Simulation summary

Compound  Space group  Case  Theory  Remark  Result  measured
TiNbC  P3m1  3 + 3 superlattice  MACE-MPA-0 (machine-learned potential)  -  heat of formation -0.59 eV per atom  -
ordered Ba0.5Sr0.5PbBr  No. 166  2:2 superlattice  PBEsol  -  heat of formation -1.34 eV per atom  -
SrAgBiSe3  No. 11  -  LDA  doubtful  directional harmonic mean hole mass ⟨1/mh*⟩⁻¹ 1.134 mₑ  -
Hf8VMo  No. 11  2:2 superlattice  PBEsol  -  heat of formation 0.08 eV per atom  -
Mg2Cd2CoCu3  No. 123  2:2 superlattice  PBEsol  -  VRH-averaged elastic modulus E 89.96 GPa; stiffness matrix element C11 175.2 GPa; stiffness matrix element C12 20.10 GPa; stiffness matrix element C13 85.67 GPa; stiffness matrix element C33 113.0 GPa; stiffness matrix element C44 73.71 GPa  -
TaTiMn4B2  Amm2  1 + 1 superlattice  PBEsol  -  heat of formation -0.54 eV per atom  -
ordered TaMo1.5W1.5  No. 47  1:1 superlattice  EAM (force field)  -  incompressibility 262 GPa  -
chalcopyrite CuGaS2  No. 122  -  PBEsol  -  energy at which optical absorption first reaches 10 per micrometre 2.116 eV; power reflection coefficient at 589 nm 31.96 %; refractive index at a wavelength of 589 nm 3.540; k (589 nm) 0.447; refractive index at a wavelength of 193 nm 2.500; k (193 nm) 2.183  refractive index 2.67 (chalcopyrite)
CsAgCdSe2  I-4m2  -  r2SCAN  -  directional harmonic mean hole mass ⟨1/mh*⟩⁻¹ 0.580 mₑ  -
Sr2Y2CuAgSeSTe4  No. 38  1:1 superlattice  r2SCAN  -  calculated bandgap 1.08 eV  -
CaNiPdGeSi  No. 28  2:2 superlattice  HSE06  -  V/N 16.9 Å³ per atom  -
Fe3Co2Ir2Cu  No. 99  1:1 superlattice  PBEsol  -  degree of spin polarisation around EF -6.75 %; largest local magnetic moment (spin contribution) 2.796 μB  -
tetragonal TiIr  -  -  TPSS  -  V/N 14.9 Å³ per atom  volume 15.21 Å³/atom (diffraction)
MgNd2CoCd  No. 123  -  PET-OMat-S (machine-learned potential)  -  incompressibility 44 GPa  -
Ba3GeO  Pm-3m  -  r2SCANh  -  calculated bandgap 0.20 eV  Ba3GeO (orthorhombic inverse perovskite, Pnma): band gap 0.58 eV (ceramic, 300 K, diffuse reflectance)
Gd2SbO2  No. 139  -  optB88-vdW+U  -  density of states within about 0.4 eV of the Fermi energy 0.143 states/eV per atom; degree of spin polarisation around EF -0.43 %; largest local magnetic moment (spin contribution) 6.843 μB  -
GeP  -  2D sheet  HSE06+D3  -  a 3.617 Å; average distance from each atom to its closest neighbor 2.333 Å; thickness t measured between outermost atomic centres 4.530 Å  -
MnRuP4  No. 10  -  PET-OMat-S (machine-learned potential)  -  Debye temperature from elastic constants 615.0 K  -
ordered Zr0.5Ti0.5Ir2Cu  No. 123  2:2 superlattice  vdW-DF-cx  doubtful: it includes the strain energy of another functional's geometry  heat of formation -0.54 eV per atom  -
MnFeCo2Ge2  Pmc21  1 + 1 superlattice  PBEsol  doubtful: two programs disagree under PBEsol  k (589 nm) 3.494  -
ordered CaAlGaSn0.5Ge0.5  No. 65  1:1 superlattice  WC  -  density of states within about 0.4 eV of the Fermi energy 0.434 states/eV per atom  -
Ti10VCr  P-62m  1 + 1 superlattice  optB88-vdW  -  calculated bandgap 0.00 eV  -
Pd2Al  I4/mcm  -  r2SCAN  -  density of states within about 0.4 eV of the Fermi energy 0.348 states/eV per atom  -
HfCoPdIn  No. 129  -  v2-sregTM  -  density of states within about 0.4 eV of the Fermi energy 0.503 states/eV per atom; degree of spin polarisation around EF 7.14 %; largest local magnetic moment (spin contribution) 1.082 μB  -